Computed values

Formula	Symmetry	Case	Functional	Remark	Result	experimental value
rhombohedral HgZnTe2 (mercury zinc telluride)	R3m, #160	-	PBEsol	-	formation energy -0.3 eV atom⁻¹	-
monoclinic Cu2Sc2S3Te	C2, #5	-	PBEsol	-	formation energy -1.1 eV atom⁻¹	-
cubic CaYRh2 intermetallic	Fm-3m, #225	-	LDA	-	near-Fermi-level density of states (DOS, window half-width ≈ 0.2 eV) 0.352 states/eV per atom; Fermi velocity averaged over the Fermi surface 7.842 10⁵ m/s	-
orthorhombic Sr2OIBr	Ima2, #46	-	r²SCAN	-	a-axis length 6.374 Å; b 12.51 Å; c-axis length 7.584 Å; density 4.373 g/cm^3; mean NN distance 2.723 Å; shortest Br–neighbor distance in the first coordination shell 3.158 Å	-
MgPb2S2Se	Immm	-	r²SCAN+rVV10	-	effective mass of electrons 0.24 m_0	-
monoclinic RbKS5 (rubidium potassium sulfide)	Cm, #8	-	r²SCAN	-	theoretical band gap 1.8 eV	-
trigonal Zr6N2O	P-31m, #162	-	BLYP	-	near-Fermi-level density of states (DOS, window half-width ≈ 0.2 eV) 0.860 states/eV per atom	-
Cs2KNa3F6	C2	-	PBEsol	-	formation energy -2.7 eV atom⁻¹	-
tetragonal MgCdHgTe3 (magnesium cadmium mercury telluride)	P-4m2, #115	-	PBEsol	-	elastic stiffness constant C13 34.05 GPa; elastic stiffness constant C33 48.68 GPa; elastic stiffness constant C44 18.14 GPa; isotropic Poisson ratio (VRH) 0.350; speed of sound (longitudinal, polycrystalline) 3.120 km s⁻¹; transverse elastic wave velocity in the polycrystal 1.497 km s⁻¹	-
tetragonal Na2HgSe2 (sodium mercury selenide)	I4/mmm, #139	-	r²SCAN+D3(BJ)	without LO-TO splitting	highest phonon wavenumber at q = 0 (without LO–TO splitting) 261 1/cm	-
SrYSi4	I-4m2	-	WC	-	formation energy -0.5 eV atom⁻¹	-
Ge3N4	P31c	-1.2% uniaxial strain along [11-20]	PBEsol	-	frequency of the lowest Γ-point optical mode (negative values denote imaginary frequencies) 110.8 1/cm; direction-averaged optical dielectric constant 5.173; isotropically averaged refractive index n(λ → ∞) 2.275	unstrained Ge3N4 (Fd-3m): refractive index 2.4 (Brillouin scattering combined with laser ultrasonics)
Ba2Ga2Al2Se7S	Cm	-	PBEsol	-	hole effective mass mh* harmonically averaged over directions 0.601 m_0; Hill shear modulus 16.85 GPa; modulus of elasticity (Hill average) 42.75 GPa; highest Gamma-point phonon wavenumber of the calculated cell 425.1 1/cm; mixing energy relative to BaGaAlS4 and BaGaAlSe4 in the P4/nbm structure 2.085 meV/atom; isotropic Poisson ratio (VRH) 0.269	-
monoclinic FrPtCl5F	Cm, #8	-	PET-MAD-S 1.6 (machine-learned potential)	doubtful	formation energy -1.2 eV atom⁻¹	-
tetragonal YScIn2N4 (yttrium scandium indium nitride)	P4/mmm, #123	-	vdW-DF3-opt1	-	formation energy -0.9 eV atom⁻¹	-
orthorhombic LaCuTe2 (lanthanum copper telluride)	Pmma, #51	-	MACE-MPA-0 (machine-learned potential)	-	formation energy -0.9 eV atom⁻¹	-